When a neutral vacant nitrogen site (Va_N) (site 1 of 5) in monoclinic Al2AsB4N5 (space group Cm, monoclinic) (24-atom cell, from the pure elements) is calculated with DFT-HSE06 (remark: doubtful: it includes the strain energy of another functional's geometry), the formation enthalpy is 4.12 eV.

When the (001) surface of PdCuSn (space group I4/mmm) (20.3 Å film) is calculated with OFR2, the computed bandgap energy is 0.00 eV.

When orthorhombic B2CoFe2Pt(110) surface (space group Fmm2, orthorhombic) (3.7 Å film) is calculated with DFT-HSE06, the computed bandgap energy is 0.00 eV.

When a neutral vacant gallium site (Va_Ga) in a sheet of BGaNP (32-atom cell) is calculated with DFT-HSE06 (remark: doubtful), the E_vac − E_VBM is 5.85 eV.

When sulfur-site tellurium (Te_S) (6-fold site) in rhombohedral Ca3S8Sc3Zn (space group R-3m, rhombohedral) (1 in 16) is calculated with DFT-r2SCAN, the DOS near E_F (about ±0.4 eV) is 0.230 states/eV per atom.

When orthorhombic Ge2PbSr2 (space group Cmmm, orthorhombic) is calculated with DFT-r2SCAN, the DOS near E_F (about ±0.2 eV) is 0.354 states/eV per atom.

Measurements on FeO6Sr2Ta (alloy, Pnma) find a band gap of 2.08 eV (nanostructure, diffuse reflectance). We ran DFT-HSE06 on monoclinic FeO6Sr2Ta (space group P21/c, monoclinic) (remark: not the ground state) and found that its computed bandgap energy is 2.97 eV.

When Sr2Sb2O7 (space group Cmcm) is calculated with DFT-r2SCAN, the volume per atom is 14.0 Å3/atom.

When tetragonal CoMo4Ta5 (space group P4/mmm, tetragonal) is calculated with DFT-PBEsol, the B_0 is 244 GPa.

When monoclinic CaCl2I4RbV (space group C2, monoclinic) is calculated with PET-OMat-S (machine-learned potential), the modulus of rigidity (Hill average) is 3.26 GPa, the polycrystalline Young's modulus (Hill) is 8.92 GPa, the highest Gamma-point phonon wavenumber of the calculated cell is 274.8 cm-1, the mixing enthalpy with respect to P312 RbCaVCl6 and P312 RbCaVI6 is 0.392 meV per atom, the Poisson's ratio (Voigt–Reuss–Hill average) is 0.367 and the longitudinal sound velocity v_l (polycrystalline) is 2.136 km/s.

When Ga substituting for Pt (next to 4 Au and 8 Pt) in Pt6AuIn (space group P4/mmm) (1 in 24) is calculated with SOGGA, the substitution energy E_sub is -1.07 eV.

We ran DFT-HSE06 on neutral indium on the palladium site (In_Pd) (site 1 of 2) in tetragonal Au12InPd3 (space group P4/mmm, tetragonal) (32-atom cell) and found that its DOS near E_F (about ±0.4 eV) is 0.285 states/eV per atom.